Calculated properties

* AlSr2AsO6 (Fm-3m, No. 225): HSE03 theoretical band gap 3.0 eV
* ZnCo2Si (Cmmm, No. 65): r2SCAN density of electronic states g(E) within roughly 0.4 eV on either side of the Fermi level 0.479 states/eV per atom
* MgGeZn2SO3 (Pmm2, No. 25): PBEsol ε_s 12
* MnFe2ZnN (P4/mmm), -1% biaxial strain in the (110) plane: HSE06 density of electronic states g(E) within roughly 0.2 eV on either side of the Fermi level 0.234 states/eV per atom, electron spin polarization in an energy window around E_F -54.92 %, maximum site-projected spin moment 3.459 μ_B, strain-induced change in total energy 1.213 meV per atom, mean biaxial stress (tension positive) -1.926 GPa
* PbSr4S5 (I4/m, No. 87): rev-vdW-DF2 V/N 28 Å³ per atom
* GaAl3P2Sb2 (P-4m2), +2% uniaxial strain along [001]: LDA theoretical band gap 0.7 eV
* Sr2OPo (P4/nmm), +3% shear strain between [001] and [110]: PBEsol lowest zone-center optical phonon frequency (negative if imaginary) 38.91 1/cm, ε_∞ (isotropic average) 6.086, orientationally averaged refractive index in the long-wavelength limit 2.467
* half-Heusler CoZrSb: r²SCAN+SOC theoretical band gap 1.2 eV
* AuAgCs3Cl2Br3 (I4mm, No. 107): PBEsol ε_∞ (isotropic average) 3.479, orientationally averaged refractive index in the long-wavelength limit 1.865
* Ta2Se (P4/nmm), -2.4% uniaxial strain along [110]: LDA theoretical band gap 0.0 eV [measured: unstrained Ta2Se (P4/nmm): band gap = 0 eV (a metal, no gap)]
* tetragonal InAgSe2: PET-OMAD-S (machine-learned potential) (remark: without LO-TO splitting) highest phonon wavenumber at q = 0 (without LO–TO splitting) 202 1/cm [measured: highest zone-centre phonon = 219 cm⁻¹ (single crystal, polarised far-infrared reflectivity at room temperature)]
* CuPt3Ca2 (R-3m, No. 166): HSE06 (remark: without LO-TO splitting) highest phonon wavenumber at q = 0 (without LO–TO splitting) 239 1/cm
* SnIrZrLi (F-43m, No. 216): PET-OMAD-S (machine-learned potential) compression modulus 139 GPa
* Y2LaO4I (P4/mmm, No. 123): HSE06 (remark: without LO-TO splitting) highest phonon wavenumber at q = 0 (without LO–TO splitting) 535 1/cm
* ordered ZnS0.5Se0.5 (I-42d, No. 122), ε_biax = +1% in the (110) plane, all other strains zero: MACE-MPA-0 (machine-learned potential) (remark: without LO-TO splitting) highest phonon wavenumber at q = 0 (without LO–TO splitting) 276 1/cm
* TiMgO3 (C2/m, No. 12), same cell size and shape as MgSiO3: r²SCANh theoretical lowest direct bandgap 5.240 eV [measured: unstrained TiMgO3 (R-3): band gap = 3.7 eV (298 K)]
* LiKS (P-6m2, No. 187): HSE06 theoretical lowest direct bandgap 3.661 eV
* Cs2SeI4 (I4/mmm): r²SCAN+D3(BJ) (remark: without LO-TO splitting) highest phonon wavenumber at q = 0 (without LO–TO splitting) 138 1/cm
* Al4AsSbBi2 (P2/m, No. 10), under 2 GPa: N12 theoretical band gap 0.0 eV
* Ba2N2Cl (C2/c): PET-OMAD-S (machine-learned potential) (remark: without LO-TO splitting) highest phonon wavenumber at q = 0 (without LO–TO splitting) 1311 1/cm
* PtIr2Cu3 (P-6m2), on the lattice of PtNi2Cu3: MACE-MPA-0 (machine-learned potential) lowest zone-center optical phonon frequency (negative if imaginary) 52.73 1/cm
* In4AlP2N3 (Imm2): rev-vdW-DF2 (remark: doubtful: it includes the strain energy of another functional's geometry) enthalpy of mixing ΔH_mix from the Imm2 end members In4AlP5 and In4AlN5 144.1 meV per atom
* V5Co (P4/mmm): HSE06 E_f 0.0 eV/atom
* Ti3Ta3Ge2Si (P-62m, No. 189): PET-OMat-S (machine-learned potential) V/N 16 Å³ per atom